zincblende SnGe, (001)-plane biaxial strain: -1.5% by DFT-PBEsol -> incompressibility 57 GPa
delafossite ScCuO2 [R-3m], under 2.5 GPa pressure by GLLB-SC -> calculated electronic band gap 4.50 eV [observed: ScCuO2 (3-layer polytype, R-3m) at ambient pressure: optical gap = 3.88 eV (powder, UV-vis absorption spectra)]
Al3PSb2 [I-4m2] by GW (G0W0@PBEsol) -> calculated smallest direct gap 1.450 eV
boron nitride [F-43m], ε_biax = +1% in the (111) plane, all other strains zero by PW91 -> electron effective mass m* 0.39 m0
wurtzite magnesium monosulfide [P6_3mc] by HSE06@PBE -> calculated electronic band gap 4.48 eV
K2NaRhF6 [Fm-3m] by vdW-DF-cx -> calculated electronic band gap 1.95 eV
β′-AuZn, uniaxial strain ∥ [111]: +0.5% by DFT-PBE -> density of states N(E) averaged over approximately EF ± 0.2 eV 0.237 states/eV per atom, average vF 15.39 10⁵ m/s, ħω_p (directional average) 9.448 eV, ωp (basal plane) 9.410 eV, Drude ħω_p (c-axis component) 9.525 eV, mean ρ0 × λ over crystal directions 8.379 10⁻¹⁶ Ω m²
SiSn [Imm2] by DFT (r2SCAN) -> density 4.263 g/cm^3, average nearest-neighbour interatomic distance 2.482 Å, unit-cell parameter a 4.248 Å, lattice constant b 7.354 Å, length of lattice vector c 7.321 Å, mean distance d_avg of the 4 nearest atoms from the Sn site 2.669 Å
lithium iodide [Fm-3m], ε_biax = +1.5% in the (001) plane, all other strains zero by DFT (LDA) -> hole eff. mass (directional harmonic avg.) 0.764 m0, strain energy 1.994 meV atom⁻¹, half-trace of the in-plane stress tensor (compression negative) 0.858 GPa
In2AlN3 [I-4m2] by DFT-PBEsol -> unit-cell parameter a 3.366 Å, length of lattice vector c 14.38 Å, density 6.087 g/cm^3, average nearest-neighbour interatomic distance 2.035 Å
Nb2VB6 [R-3m] by DFT-PBE -> V/N 8.9 Å³/atom
B1 lithium chloride by GW (G0W0@PBE) -> calculated electronic band gap 9.04 eV [observed: band gap = 9.4 eV (NaCl structure)]
AgAu2 [I4/mcm] by DFT-PBE -> density of states N(E) averaged over approximately EF ± 0.2 eV 0.293 states/eV per atom
wurtzite zinc monoxide by DFT-PBEsol -> VRH shear modulus G 39.45 GPa, Young's modulus E in the Hill approximation 108.6 GPa, c11 203.1 GPa, c12 126.7 GPa, c13 111.9 GPa [observed: shear modulus = 45.5 GPa (298 K, isotropic average from single-crystal elastic constants), Young's modulus = 120 GPa (303 K), C11 = 209.7 GPa (zincite, single crystal, 298 K), C12 = 117 GPa (wurtzite, 298 K), C13 = 106.1 GPa (300 K)]
CdHgSSe [P3m1] by HSE06+D3(BJ) -> calculated electronic band gap 0.81 eV
sodium acid fluoride [R-3m], under 6 GPa pressure by DFT (LDA) (remark: without LO-TO splitting) -> highest optical phonon frequency at Γ 2004 cm-1 [observed: NaHF2 (R-3m) at ambient pressure: highest zone-centre phonon = 1500 cm⁻¹ (A2u, HF2 asymmetric stretch, broad band, vibrational and neutron spectroscopy)]
Li3In2 [R-3m] by DFT-PBE -> density of states N(E) averaged over approximately EF ± 0.2 eV 0.216 states/eV per atom, ħω_p (directional average) 5.351 eV, ωp (basal plane) 5.702 eV, Drude ħω_p (c-axis component) 4.568 eV, mean ρ0 × λ over crystal directions 17.14 10⁻¹⁶ Ω m², resistivity–mean free path product in the basal plane 15.29 10⁻¹⁶ Ω m²
Ga2AlP3 [I-4m2] by GFN1-xTB (tight binding) -> lowest optical phonon frequency at Γ (imaginary shown as negative) 87.36 cm-1
WC-type molybdenum monophosphide by DFT-PBEsol -> V/N 14.1 Å³/atom [observed: volume = 14.35 Å³/atom (diffraction)]
RuCoSi [F-43m] by DFT (LDA) -> magnetization M 0.40 μB per atom
SrCu2Ge2 [I4/mmm] by DFT (r2SCAN) -> density 6.485 g/cm^3, average nearest-neighbour interatomic distance 2.629 Å, unit-cell parameter a 4.251 Å, length of lattice vector c 10.20 Å, mean distance d_avg of the 4 nearest atoms from the Ge site 2.467 Å [observed: a = 4.28, c = 10.31 Å]
cubic cadmium monosulfide [F-43m] by DFT-PBEsol -> V/N 24.8 Å³/atom [observed: volume = 24.81 Å³/atom (diffraction)]
RbW3 [Fm-3m] by DFT-PBEsol -> heat of formation 1.99 eV/atom
half-Heusler TiNiGe by DFT (LDA) -> incompressibility 175 GPa